DFT results

According to hybrid DFT (HSE06), tetragonal CaMo6O12 (I4/m) has an energy of formation of -2.0 eV per atom.
At the r2SCAN+U level, monoclinic iron(II) molybdate (P2/c) shows an energy of formation of -1.9 eV per atom. When FeMoO4 (phase not stated) is measured, the formation enthalpy is -257.5 kcal/mol (298 K).
According to HSEsol, triclinic Pb2Lu17Ta5O42 (P1) has an energy of formation of -3.3 eV per atom.
At the DFT (r2SCAN) level, monoclinic BiAs3O9 (Cc) shows an energy of formation of -1.3 eV per atom.
According to DFT (r2SCAN), monoclinic Zn4TiMo3O12 (Cm) has an energy of formation of -2.1 eV per atom.
At the r2SCAN+rVV10 level, orthorhombic Bi2ZnV2O9 (Cmc21) shows an energy of formation of -2.0 eV per atom.
At the DFT (r2SCAN) level, RbHf7Nb2N10 (R-3m) shows an energy of formation of -1.6 eV per atom.
At the r2SCAN+U level, hexagonal Mg2NiO3 (P63/mmc) shows an energy of formation of -2.4 eV per atom.
According to r2SCAN+U, Mg3W2O10 (P42/mnm) has an energy of formation of -2.3 eV per atom.
According to r2SCAN+rVV10, cubic Ca3CdSe3S (Pm-3m) has an energy of formation of -1.9 eV per atom.
At the DFT (r2SCAN) level, hexagonal Lu3Ag3Sb4 (P63mc) (no spin) shows an energy of formation of -0.6 eV per atom.
At the DFT (r2SCAN) level, Ni2TiAl (Fm-3m) shows an energy of formation of -0.6 eV per atom.
According to DFT (r2SCAN), monoclinic Sr3YAlNb4SiO14 (P21) has an energy of formation of -3.1 eV per atom.
According to r2SCAN+rVV10, monoclinic Mg4Zn4P12ON24 (Cm) has an energy of formation of -0.8 eV per atom.
According to DFT (r2SCAN), β-YF3-type samarium fluoride has an energy of formation of -4.5 eV per atom. As measured, it has a formation enthalpy of -1669 kJ/mol (298.15 K, calorimetry).
At the r2SCAN+rVV10 level, I-copper tungsten selenide shows an energy of formation of -0.4 eV per atom.
At the r2SCAN+rVV10 level, monoclinic La12CoNi9Ir2Al12 (Pm) shows an energy of formation of -0.6 eV per atom.
At the DFT (r2SCAN) level, Zr36Al17SiC18 (P-6m2) shows an energy of formation of -0.7 eV per atom.
At the DFT (r2SCAN) level, BiAl(AsO3)(BO3) (P21) shows an energy of formation of -2.1 eV per atom.
According to r2SCANh, Li11CuZr4Nb4Te8O48 (P1) has an energy of formation of -2.1 eV per atom.
According to DFT (r2SCAN), TaW3Ir4Pt4 (C2/m) has an energy of formation of -0.4 eV per atom.
At the DFT (r2SCAN) level, NbOsSb (F-43m) shows an energy of formation of -0.4 eV per atom.
At the DFT (r2SCAN) level, Ni5AlSe (P4/mmm) shows an energy of formation of -0.2 eV per atom.
At the DFT (r2SCAN) level, tetragonal LaPt3P (P4/nmm) shows an energy of formation of -1.1 eV per atom.
At the DFT (r2SCAN) level, cubic ordered Ga0.5Al1.5O3 (Ia-3) shows an energy of formation of -3.0 eV per atom.
At the DFT (r2SCAN) level, tetragonal Al4SiC4 (I-42m) shows an energy of formation of -0.1 eV per atom.
According to r2SCAN+rVV10, chalcopyrite CuGaS2 (I-42d) has an energy of formation of -0.7 eV per atom.
At the DFT (r2SCAN) level, trigonal Zr10Ta7C16O2 (P-3m1) shows an energy of formation of -1.1 eV per atom.
According to DFT (r2SCAN), DyTaO4 (C2/c) has an energy of formation of -3.6 eV per atom.
According to r2SCAN+D4, tetragonal Bi2OTeS (P4/nmm) has an energy of formation of -0.6 eV per atom.
At the DFT (r2SCAN) level, rhombohedral BaLaMgNbO6 (R3) shows an energy of formation of -3.3 eV per atom.
At the DFT (r2SCAN) level, orthorhombic CuAu6Al2 (Fmmm) shows an energy of formation of -0.2 eV per atom.